First-principles data

Task: estimate the r2SCAN result for SnGe₄Si₇ (P3m1, no. 156) ((0001) in-plane biaxial strain of -1.5%).
Answer: energy relative to the unstrained cell 5.870 meV/atom and mean in-plane stress, positive in tension -2.890 GPa

Task: estimate the r2SCAN+D3(BJ) result for Mo₁₀B₄AsP (I422, no. 97) (uniaxial strain ε = +2% along [100]).
Answer: density of states within about 0.4 eV of the Fermi level 0.638 states/eV per atom, energy relative to the unstrained cell 5.067 meV/atom and uniaxial stress, positive in tension 6.252 GPa

Task: estimate the MACE-MPA-0 (machine-learned potential) result for V₄Mn₃Ru (Pmmm, no. 47).
Answer: bulk modulus 229 GPa

Q: What does EV93 give for V2SSe3 (Pmm2) (on the lattice of Mo2SSe3)?
A: The largest spin moment on one atom is 1.093 μB.

Q: What does r2SCAN give for BeCuGaSe₃ (Cm, no. 8) (Cm site ordering, fraction of unlike pairs = 57%)?
A: The volume is 20.3 Å³/atom.

Task: estimate the HSE06 result for LaAsO4 (I41/amd) (-1% biaxial strain in the (001) plane).
Answer: calculated smallest direct gap 6.150 eV, energy relative to the unstrained cell 1.913 meV/atom and mean in-plane stress, positive in tension -1.837 GPa

Task: estimate the r2SCAN+SOC result for Nb10Si7 (P-31m).
Answer: density of states within about 0.4 eV of the Fermi level 0.454 states/eV per atom

Task: estimate the r2SCAN result for In₃Ga₂P₅ (C2, no. 5).
Answer: volume 23.4 Å³/atom

Task: estimate the HSE06 result for C4MnNS5 (C2/c) (at 1 GPa).
Answer: calculated smallest direct gap 1.891 eV and hole mass (harmonic mean over directions) 1.350 m_e

Q: What does revTPSS give for C15 TaCo₂ (Fd-3m, no. 227)?
A: The density of states within about 0.2 eV of the Fermi level is 1.290 states/eV per atom, the spin polarisation near the Fermi level is -25.48 % and the largest spin moment on one atom is 0.361 μB.

Q: What does EV93 give for ZrS₃ (Cmcm, no. 63) (under uniaxial strain of +1.5% in the [001] direction, other dimensions fixed) (remark: doubtful)?
A: The hole mass (harmonic mean over directions) is 1.242 m_e.
When unstrained ZrS3 (P21/m) is measured, the hole mass is 0.49 m_e (along a, nano-ARPES).

Task: estimate the SevenNet-0 (machine-learned potential) result for NaCuZrS₃ (Cmcm, no. 63).
Answer: volume 19.9 Å³/atom

Task: estimate the r2SCAN result for TaCoCu₄ (F-43m, no. 216).
Answer: volume 12.2 Å³/atom

Task: estimate the DD-PBE0 result for Ag₂B₂S₃Se (P1, no. 1) (P1 site ordering, fraction of unlike pairs = 42%).
Answer: calculated band gap 2.60 eV

Task: estimate the PBE0 result for Li3PSe4 (Pmn21).
Answer: calculated band gap 3.64 eV

Q: What does r2SCAN give for PtZn8 (I4/mmm) (-1% biaxial strain in the (001) plane)?
A: The volume is 13.9 Å³/atom.